Computed values

In24TaAs7O56 [C2] was studied in r²SCAN, where its average volume per atom equals 12 Å^3/atom.

Zr₄NaSe₈ [R3̄m] was studied in r2SCAN+rVV10, where its average volume per atom equals 26 Å^3/atom.

Nb₂LaO₆ [C2/m] was studied in r²SCAN, where its average volume per atom equals 14 Å^3/atom.

Within r²SCAN, Zr2VAl3 [R-3m] is found to have an average volume per atom of 18 Å^3/atom.

Within r2SCAN+rVV10, CuHoTeS [P3m1] is found to have an average volume per atom of 24 Å^3/atom.

NiOsSb4 [P21] was studied in r²SCAN, where its average volume per atom equals 22 Å^3/atom.

In experiments on LaF3 (P-3c1), the volume is 13.80 Å³/atom (diffraction). Within r²SCAN, trigonal lanthanum fluoride is found to have an average volume per atom of 14 Å^3/atom.

Within r²SCAN, TbNaO₂ [R3̄m] is found to have an average volume per atom of 14 Å^3/atom.

Ag₈Hf₄SbO₃₂P₇ [P1] was studied in r2SCANh, where its average volume per atom equals 14 Å^3/atom.

Within r2SCAN+rVV10, Pb₄SeCl₆ [Cm] is found to have an average volume per atom of 27 Å^3/atom.

AcAs [Fm3̄m] was studied in r2SCAN+rVV10, where its average volume per atom equals 33 Å^3/atom.

In experiments on Si3N4 (P63/m), the volume is 10.39 Å³/atom (200 K, diffraction). Within r²SCAN, beta-silicon nitride is found to have an average volume per atom of 10 Å^3/atom.

Within vdW-DF3-opt2, Pb₂Cu₂Ca₃P₄ [P3̄m1] is found to have an average volume per atom of 22 Å^3/atom.

Within PBEsol, ThCu2Ge2 [I4/mmm] is found to have an average volume per atom of 17 Å^3/atom.

When ScAlO3 (Pnma) is measured, the volume is 9.30 Å³/atom (diffraction). Within r²SCAN, orthorhombic perovskite scandium aluminate is found to have an average volume per atom of 9 Å^3/atom.

As measured, CaCO3 (R-3c) has a volume of 12.29 Å³/atom (298 K, diffraction). Within r²SCAN, calcium carbonate (CaCO₃) [P321] is found to have an average volume per atom of 12 Å^3/atom.

Within r2SCAN+rVV10, BeGeAsP [Cc] is found to have an average volume per atom of 18 Å^3/atom.

Hg₈Mg₇PbO₁₆ [C2/m] was studied in r2SCANh, where its average volume per atom equals 14 Å^3/atom.

DySbTe₂Se [R3m] was studied in r2SCAN+rVV10, where its average volume per atom equals 31 Å^3/atom.

InPt₂Sb [P6̄m2] was studied in r²SCAN, where its average volume per atom equals 20 Å^3/atom.

AlGa₃Hf₂ [Cmmm] was studied in r²SCAN, where its average volume per atom equals 17 Å^3/atom.

Within r²SCAN, Mg2SnGeN4 [Pmn21] is found to have an average volume per atom of 13 Å^3/atom.

Within HSE06, NiCd₇Hg₈O₁₆ [C2/m] is found to have an average volume per atom of 16 Å^3/atom.

Within r²SCAN, Ga₂MgSiN₄ [Pmn2₁] is found to have an average volume per atom of 11 Å^3/atom.

Measurements on InF3 (R-3c) find a volume of 15.19 Å³/atom (diffraction). Within r²SCAN, InF3 [R-3c] is found to have an average volume per atom of 15 Å^3/atom.

Within r2SCAN+U, Ni5MnO4(BO3)2 [Pmc21] is found to have an average volume per atom of 9 Å^3/atom.

Measurements on CuSrSF (P4/nmm) find a volume of 16.94 Å³/atom (diffraction). CuSrSF [P4/nmm] was studied in r2SCAN+rVV10, where its average volume per atom equals 16 Å^3/atom.

Within r2SCANh, TiV2O4 [P-1] is found to have an average volume per atom of 10 Å^3/atom.

Within r2SCAN+rVV10, V₂Sc₂C₃ [C2/m] is found to have an average volume per atom of 12 Å^3/atom.

FeLaGe [P1̄] was studied in r²SCAN, where its average volume per atom equals 22 Å^3/atom.

Within r2SCAN+rVV10, TiZr₃Sr₄O₁₂ [I4mm] is found to have an average volume per atom of 14 Å^3/atom.

W2Ga5 [P4/mbm] was studied in r²SCAN, where its average volume per atom equals 16 Å^3/atom.